Calculated properties

HSE predicts that the (1 0 0) face of ordered AlP0.8As0.2 in I-4, No. 82 (film thickness 13.2 Å) has a theoretical Eg^dir of 1.582 eV.
RPBE+D3 gives a nanosheet of Bi2Sb2S3Te2Se in Cm, No. 8 (2-layer slab) a theoretical Eg^dir of 0.489 eV.
PW91 predicts that a sheet of alpha-GeSe in Pnma (4 layers) has a theoretical Eg^dir of 0.966 eV. In experiments on GeSe (Pnma), the smallest direct gap is 1.52 eV (nanostructure, 4 layers, diffuse reflectance).
GLLB-SC gives the (0 1 0) face of Cd3SSeTe in Cm, No. 8 (film thickness 8.7 Å) a theoretical Eg^dir of 2.757 eV.
GGA-PBEsol gives the (1 1 0) face of chalcopyrite copper indium selenide in I-42d, No. 122 (film thickness 8.2 Å) a theoretical Eg^dir of 0.655 eV. Experimentally, bulk CuInSe2 (chalcopyrite, I-42d) has a band gap of 1.02 eV (approximate).
revTPSS predicts that the (1 1 0) face of zinc-blende gallium(III) arsenide in F-43m, No. 216 (film thickness 4.0 Å) has a theoretical Eg^dir of 1.780 eV. When bulk GaAs (zincblende, F-43m) is measured, the band gap is 1.43 eV.
r²SCAN gives the (11-20) face of Sn2Si3C2Ge3 in R3m, No. 160 (film thickness 3.7 Å) (remark: doubtful: the gap is so narrow that the bands may be crossed or inverted) a theoretical Eg^dir of 0.181 eV.
HSE06@PBE gives a sheet of W2Se3S in Cm (2 layers) a theoretical Eg^dir of 1.815 eV.